Calculated properties

Compound; Space group; Case; Theory; Remark; Result; expt.
GaSe; -; 2D sheet; PBE+D3(BJ); -; conduction band minimum below the vacuum level 3.71 eV; -
NaBi; -; (110)-oriented slab, about 14 Å thick ({100} on the underlying cubic axes), with Cd for the outermost Na; LDA; -; work function 4.50 eV; -
(100) Al3As2Sb surface; Imm2; 6.2 Å film; HSE; -; theoretical smallest direct gap 0.924 eV; -
Hf2Ti4C3N3; P1; neutral H_i defect, 24-atom cell; r²SCAN; -; maximum change in position of a host atom 0.099 Å; -
wurtzite ZnTe; -; Cl_Te defect, 1 in 18; r²SCAN; doubtful: it includes the strain energy of another functional's geometry; ΔE_sub 0.95 eV; -
WMo2ReS8; Pmm2; neutral Re_Mo defect (site 1 of 2), 24-atom cell, from the pure elements; PET-OMat-S (machine-learned potential); doubtful: it includes the strain energy of another functional's geometry; ΔE_f 1.89 eV; -
(111) fluorite-type CoSi2 surface; Fm-3m; 12.4 Å film; LDA; -; work function 5.19 eV; CoSi2 (Fm-3m): work function 4.4 eV (approximate mid-value of reported values)
Al3InP2Sb2; Fmm2; -; LDA; doubtful: it includes the strain energy of another functional's geometry; ΔE_f -0.27 eV/atom; -
tetragonal WSi2; -; neutral Va_W defect, under -2.4% of biaxial strain in the (001) plane, 27-atom cell, W-rich; revPBE; doubtful: it includes the strain energy of another functional's geometry; ΔE_f 2.84 eV; -
(101) Bi2O2Se surface; I4/mmm; 7.5 Å film; LDA; -; ionization energy 5.05 eV; Bi2O2Se (I4/mmm): ionisation energy 5.1 eV (n-type, valence band level)
In2GaAlO6; Cm; -; HSE06@PBE; -; theoretical E_g 2.98 eV; -
Al3BN4; P-42m; neutral H_i defect, under +2.4% of biaxial strain in the (001) plane, 32-atom cell, from the pure elements; GGA-PBEsol; -; ΔE_f 1.19 eV; -
Sn2GeSi5; R3m; P substituting for Si (site 5 of 5), 1 in 20; GGA-PBE; -; ΔE_sub 0.31 eV; -
W3Mo; Cmmm; (010) surface, 4.5 Å film; GGA-PBEsol; -; "mean nearest-neighbour distance 2.583 Å; film thickness (nucleus to nucleus) 2.093 Å; closest atom–atom distance 2.546 Å"; -
BaCd2P2; P-3m1; -; GGA-PBEsol; -; "theoretical largest energy gap near the Fermi level 0.697 eV; theoretical energy gap between occupied and unoccupied states 0.697 eV"; band gap 1.46 eV (powder, photoluminescence)
(001) rock-salt ScP surface; Fm-3m; 13.3 Å film; GGA-PBE; -; "mean nearest-neighbour distance 2.621 Å; film thickness (nucleus to nucleus) 10.78 Å; closest atom–atom distance 2.568 Å"; -
L12 NbZn3; -; Al_Zn defect, 1 in 24; GGA-PBE; doubtful: it includes the strain energy of another functional's geometry; ΔE_sub -0.71 eV; -
Hg2ZnTe3; C2; neutral Va_Hg defect, under -2% of biaxial strain in the (100) plane (on the ordered crystal's own axes), 24-atom cell, from the pure elements; GGA-PBEsol; -; ΔE_f 1.13 eV; -
In2GaAlP4; P3m1; (11-20) surface, 10.1 Å film; HSE06@PBE; -; theoretical E_g 2.17 eV; bulk Al0.25Ga0.25In0.5P (alloy, F-43m): band gap 2.25 eV (disordered alloy, at direct-indirect crossover composition)
(100) VPtNi surface; Imm2; 4.0 Å film; PET-OMat-S (machine-learned potential); -; surface formation energy 2.33 J m-2; -
LaScTa2O8; Cm; -; GGA-PBEsol; -; maximum phonon frequency at Γ (simulation cell) 892.6 cm-1; -
TaNb2N3; P-6m2; Ru_Nb defect, 1 in 8; PET-OMat-S (machine-learned potential); -; ΔE_sub 3.54 eV; -
VO2(R); -; (100)-oriented surface, 9.1 Å film; LDA; doubtful; closest atom–atom distance 1.721 Å; -
ferroelectric LiNbO3; R3c; (11-20) surface, 5.2 Å film; SevenNet-l3i5 (machine-learned potential); -; surface formation energy 0.75 J m-2; -